| Formula | Space group | Case | Method | Remark | Result | experiment |
|---|---|---|---|---|---|---|
| Sr2YTaO6 | P21/c | - | HSE | - | calculated maximum bandgap in the neighbourhood of the Fermi energy 5.513 eV; calculated energy gap between occupied and unoccupied states 5.513 eV | band gap = 4.7 eV (powder, diffuse reflectance) |
| FrAg2CuSe2 | No. 12 | - | r²SCAN+D4 | - | calculated maximum bandgap in the neighbourhood of the Fermi energy 1.996 eV; calculated energy gap between occupied and unoccupied states 1.996 eV | - |
| Mg4SnSiO8 | P3m1 | neutral O vacancy (site 3 of 4), 42-atom cell | HISS | - | calculated maximum bandgap in the neighbourhood of the Fermi energy 3.705 eV; calculated energy gap between occupied and unoccupied states 3.705 eV | - |
| Fr2NaTlCl6 | No. 225 | neutral point defect Tl_Fr, 40-site supercell | DD-PBE0 | doubtful | calculated maximum bandgap in the neighbourhood of the Fermi energy 4.505 eV | - |
| ordered CdS0.75Te0.25 | No. 115 | neutral point defect v_Te, 32-site supercell | DFT-LDA | - | calculated maximum bandgap in the neighbourhood of the Fermi energy 0.674 eV; calculated energy gap between occupied and unoccupied states 0.674 eV | - |
| Sb6STe8 | Cm | neutral Te vacancy (site 1 of 5), 30-atom cell | HSE06+D3(BJ) | - | calculated maximum bandgap in the neighbourhood of the Fermi energy 0.558 eV; calculated energy gap between occupied and unoccupied states 0.558 eV | - |
| TiO2-II | No. 60 | - | r²SCAN+rVV10 | - | calculated maximum bandgap in the neighbourhood of the Fermi energy 3.059 eV; calculated energy gap between occupied and unoccupied states 3.059 eV | TiO2 (Pbcn): band gap = 3.18 eV (powder, nanostructure, valence-loss EELS and UV-VIS diffuse reflectance) |
| Ni2V2O7 | C2/m | Cl substituting for O (2-fold site), 1 in 21 | r²SCAN | - | calculated maximum bandgap in the neighbourhood of the Fermi energy 1.272 eV | - |